Crystal; Symmetry; System; expt.; Method; Result
barium selenide; Fm-3m, No. 225; on the lattice of BaS; -; MACE-MPA-0+D3(BJ) (machine-learned potential); "Hill-averaged shear modulus GH 28.83 GPa; modulus of elasticity (Hill average) 74.50 GPa; C11 141.8 GPa; C12 18.77 GPa; C44 16.41 GPa; VRH Poisson's ratio 0.292"
AlSc₂InN₄; P-4m2, No. 115; -; -; PBEsol; "Hill-averaged shear modulus GH 47.93 GPa; modulus of elasticity (Hill average) 130.3 GPa; C11 253.2 GPa; C12 83.11 GPa; C13 137.3 GPa"
ordered In₀.₅Al₁.₅O₃; R3, No. 146; -; -; MACE-MPA-0 (machine-learned potential); "Hill-averaged shear modulus GH 109.0 GPa; modulus of elasticity (Hill average) 277.2 GPa; C11 382.7 GPa; C12 153.5 GPa; C13 105.4 GPa; C33 338.7 GPa"
lead fluosilicate; R-3, No. 148; -; -; SevenNet-0 (machine-learned potential); "Hill-averaged shear modulus GH 12.53 GPa; modulus of elasticity (Hill average) 28.81 GPa; C11 27.82 GPa; C12 -3.58 GPa; C13 12.54 GPa; C33 38.93 GPa"
B3 magnesia; -; -; MgO (Fm-3m): shear modulus 128 GPa (recommended reference value G0, fully dense), Young's modulus 310 GPa (ceramic, typical value); r2SCAN; "Hill-averaged shear modulus GH 51.36 GPa; modulus of elasticity (Hill average) 136.1 GPa; C11 159.2 GPa; C12 114.5 GPa; C44 88.73 GPa"
ordered Sc₀.₈In₀.₂N; R-3m, No. 166; -; -; PET-MAD-S 1.6 (machine-learned potential); "Hill-averaged shear modulus GH 143.6 GPa; modulus of elasticity (Hill average) 346.4 GPa; C11 408.1 GPa; C12 97.37 GPa; C13 87.56 GPa; C33 407.9 GPa"
MgNaSb; P4/nmm, No. 129; on the lattice of NaMgBi; -; PBEsol+D3(BJ)-ATM; "Hill-averaged shear modulus GH 16.54 GPa; modulus of elasticity (Hill average) 40.92 GPa; C11 62.61 GPa; C12 3.71 GPa; C13 12.67 GPa"
cubic gallium(III) arsenide; -; -; shear modulus 46.6 GPa, Young's modulus 120 GPa (zincblende), C11 118.1 GPa, C12 53.8 GPa (zincblende, 300 K, recommended value), C44 59.4 GPa (at room temperature, on a single crystal); PBEsol; "Hill-averaged shear modulus GH 41.69 GPa; modulus of elasticity (Hill average) 104.5 GPa; C11 109.3 GPa; C12 51.30 GPa; C44 53.18 GPa"
ZnS2; Pa-3; -; -; PBE; "Hill-averaged shear modulus GH 33.61 GPa; modulus of elasticity (Hill average) 86.96 GPa; C11 98.65 GPa; C12 56.14 GPa; C44 45.69 GPa"
GaAlAsSb; R3m; -; -; PET-OMAD-S (machine-learned potential); "Hill-averaged shear modulus GH 30.38 GPa; modulus of elasticity (Hill average) 76.83 GPa; C11 97.30 GPa; C12 31.46 GPa; C13 30.52 GPa; C33 109.8 GPa"
Sn₆O; P-31m, No. 162; -; -; SevenNet-0 (machine-learned potential); "Hill-averaged shear modulus GH 9.46 GPa; modulus of elasticity (Hill average) 27.10 GPa; C11 79.09 GPa; C12 62.37 GPa; C13 60.68 GPa; C33 79.05 GPa"
VNb₄N₅; I4/mmm, No. 139; -; -; MACE-MPA-0 (machine-learned potential); "Hill-averaged shear modulus GH 88.85 GPa; modulus of elasticity (Hill average) 240.1 GPa; C11 387.4 GPa; C12 287.3 GPa; C13 164.8 GPa; C33 424.3 GPa"
face-centered cubic palladium; -; -; shear modulus 43 GPa (polycrystal, coarse-grained, fully dense), Young's modulus 121 GPa (fcc, 293 K, dynamic), C11 227.1 GPa (cubic, single crystal), C12 174.15 GPa (single crystal, 220 K), C44 71.2 GPa (0 K, adiabatic), Poisson's ratio 0.3893 (298 K, quasi-isotropic); SevenNet-l3i5 (machine-learned potential); "Hill-averaged shear modulus GH 53.12 GPa; modulus of elasticity (Hill average) 144.0 GPa; C11 203.9 GPa; C12 147.3 GPa; C44 80.80 GPa; VRH Poisson's ratio 0.355"
Sc₂InN₃; P-3m1, No. 164; on the lattice of YSc2N3; -; PET-MAD-S 1.6+D3(BJ) (machine-learned potential); "Hill-averaged shear modulus GH 108.7 GPa; modulus of elasticity (Hill average) 264.5 GPa; C11 338.4 GPa; C12 76.15 GPa; C13 54.15 GPa; C33 356.3 GPa"
Lu2CdS4; Fd-3m; -; -; PET-OMat-S+D3(BJ) (machine-learned potential); "Hill-averaged shear modulus GH 23.86 GPa; modulus of elasticity (Hill average) 64.47 GPa; C11 90.59 GPa; C12 63.02 GPa; C44 34.44 GPa; VRH Poisson's ratio 0.351"
Sn₂K₂PSb; P3m1, No. 156; -; -; PET-MAD-S 1.6 (machine-learned potential); "Hill-averaged shear modulus GH 17.36 GPa; modulus of elasticity (Hill average) 43.04 GPa; C11 52.93 GPa; C12 17.47 GPa; C13 16.66 GPa; C33 42.22 GPa"